Simulation summary

When lithium thioindate (P3m1) is calculated with DFT-LDA, the V/N is 21.6 Å^3/atom. In the lab, LiInS2 (Pna21) shows a volume of 22.43 Å³/atom (diffraction). When L12 Ni3Ge is calculated with MACE-MPA-0 (machine-learned potential), the V/N is 11.4 Å^3/atom. We ran MACE-MPA-0 (machine-learned potential) on MnFeB2 (P21/m) ((001) plane strained biaxially by -0.5%) and found that its V/N is 7.8 Å^3/atom. When B2 NiGa is calculated with GGA-PBEsol, the V/N is 11.9 Å^3/atom. Measurements on NiGa (Pm-3m) find a volume of 12.09 Å³/atom (diffraction). We ran GGA-PBEsol on LaYAl2O6 (I-42m) (+1.6% biaxial strain in the (001) plane) and found that its V/N is 10.6 Å^3/atom. We ran GGA-PBE on CuGe2N3 (Cmc21) ((001) plane strained biaxially by -1.6%) and found that its V/N is 11.4 Å^3/atom. We ran DFT-LDA on Al3As2P (P3m1) and found that its V/N is 21.6 Å^3/atom. We ran GGA-PBE on ordered Ba0.5Sr0.5TiO3 (Amm2) and found that its V/N is 12.9 Å^3/atom. When ZrNbO4 (P21/m) is calculated with SevenNet-l3i5 (machine-learned potential), the V/N is 11.4 Å^3/atom. When Sn2GeTe3 (P-3m1) ((11-20) plane strained biaxially by -2%) is calculated with r²SCAN, the V/N is 29.7 Å^3/atom. We ran MACE-MPA-0 (machine-learned potential) on NbMo2CrN4 (P-6m2) and found that its V/N is 9.9 Å^3/atom. We ran rigid-ion Morse (force field) on theta-alumina (+0.5% uniaxial strain parallel to [010]) and found that its V/N is 9.0 Å^3/atom. In the lab, unstrained Al2O3 (C2/m) shows a volume of 9.37 Å³/atom (diffraction). We ran MACE-MPA-0 (machine-learned potential) on CoNiO2 (P4/mmm) (remark: not the ground state) and found that its V/N is 9.9 Å^3/atom. We ran PET-OMat-S (machine-learned potential) on TaNb2AsP2 (Cm) (+1% uniaxial strain parallel to [100]) and found that its V/N is 16.7 Å^3/atom. When Rb2AgCrF6 (Fm-3m) is calculated with SevenNet-0 (machine-learned potential), the V/N is 17.1 Å^3/atom. We ran GGA-PBEsol on ordered Mg0.75Zn0.25S (Pm-3m) (at 6 GPa) and found that its V/N is 15.9 Å^3/atom.